Calculations on the (010) monoclinic Au2La2Ni surface (space group C2/m, No. 12) (4.0 Å film) with HSE yield a workfunction of 2.50 eV. With HSE, we obtain for the (100) tetragonal Ni6RhW surface (space group I4/mmm, No. 139) (3.6 Å film) (remark: doubtful: it includes the strain energy of another functional's geometry) a surface energy per unit area of 1.97 J m⁻². Calculations on a neutral Ag vacancy defect (VAg) in monoclinic AgSn4 (space group C2/m, No. 12) (30-atom cell, Sn-rich) with HSE (remark: doubtful: it includes the strain energy of another functional's geometry) yield a formation energy of 1.01 eV. Calculations on tetragonal Mo4Rh5W (space group P4/mmm, No. 123) with WC yield a near-Fermi-level density of states (DOS, window half-width ≈ 0.4 eV) of 0.645 states/eV per atom. Calculations on Zn3P2O8 (space group P-1) with GGA-PBEsol yield a m_e* of 0.42 m_0. In experiments on CaClFeO2 (C2/m), the volume is 16.21 Å³/atom (diffraction). Calculations on monoclinic CaClFeO2 (space group C2/m, No. 12) with r²SCAN (remark: not the ground state) yield an atomic volume of 16.3 Å³ per atom. With DFT-LDA, we obtain for SrMg5Se2S4 (space group C2) (remark: doubtful: it includes the strain energy of another functional's geometry) a ΔH_mix relative to SrMg5Se6 (C2/m) and SrMg5S6 (C2/m) of 9.987 meV/atom. Calculations on the (11-20) rhombohedral CMn2Zn surface (space group R3m, No. 160) (7.0 Å film) with GGA-PBEsol yield a near-Fermi-level density of states (DOS, window half-width ≈ 0.2 eV) of 0.665 states/eV per atom, a DOS spin polarization near E_F of -0.75 % and a maximum local spin moment of 2.454 Bohr magnetons. Calculations on AgPd11Cu4B2 (space group Pm) (close pair) with HSE (remark: doubtful: it includes the strain energy of another functional's geometry) yield a binding energy E_b of the defect pair (negative for attraction) of -0.050 eV. Experiment gives Pb3O4 (red lead, P42/mbc) a band gap of 2.25 eV. With HISS, we obtain for orthorhombic Pb3O4 (lead(II,IV) oxide) (space group Pbam, No. 55) a calculated band gap E_g of 2.43 eV. With r²SCAN, we obtain for the (110) orthorhombic Hg2SeTe surface (space group Pmn21, No. 31) (8.0 Å film) a mean nearest-neighbor separation of 2.589 angstrom, a z_max − z_min of the slab's atomic positions of 8.151 angstrom and a minimum interatomic distance of 2.466 angstrom. Calculations on hexagonal CoFe7 (space group P-6m2, No. 187) with HSE yield a calculated band gap E_g of 0.00 eV. With HSE, we obtain for monoclinic Ca2N3Nb (space group C2/c, No. 15) a hole conductivity effective mass (directional harmonic mean) of 0.559 m_0. Calculations on monoclinic Br2Fr5I3 (space group C2/m, No. 12) with r²SCAN yield an atomic volume of 57.9 Å³ per atom. Calculations on La2MnIr3P4 (space group P-4m2) with mBEEF yield a near-Fermi-level density of states (DOS, window half-width ≈ 0.4 eV) of 0.469 states/eV per atom. Calculations on W substituting for Sc in ScRhAu2 (space group P4/mmm) (1 in 8) with DFT-LDA yield a near-Fermi-level density of states (DOS, window half-width ≈ 0.4 eV) of 0.468 states/eV per atom.